Calculated properties

Experiment gives Ce4O4Se3 (Amm2) an optical gap of 1.69 eV (diffuse reflectance). DFT-r2SCAN predicts that Ce$_4$O$_4$Se$_3$ (C2/m, #12) has a computed E$_{gap}$ of 0.00 eV.
DFT-HSE06 predicts that Sr$_2$BN$_2$I (P2$_1$/m, #11) has a computed E$_{gap}$ of 3.64 eV.
r2SCAN+rVV10 predicts that Dy$_2$GeAt$_2$ (R$\bar{3}$m, #166) (remark: 4f levels left out) has a computed E$_{gap}$ of 0.29 eV.
DFT-r2SCAN gives ScHfAg2Sn2 (P3m1) a computed E$_{gap}$ of 0.00 eV.
DFT-HSE06 gives RaBPO$_5$ (P3$_2$21, #154) a computed E$_{gap}$ of 7.12 eV.
DFT-HSE06 gives KAcPdO$_3$ (C2/m, #12) a computed E$_{gap}$ of 1.96 eV.
r2SCAN+rVV10 predicts that Ba3SrPo4 (Cmmm) has a computed E$_{gap}$ of 1.75 eV.
DFT-r2SCAN predicts that CuSnO(AsO4) (C2/c) has a computed E$_{gap}$ of 0.00 eV.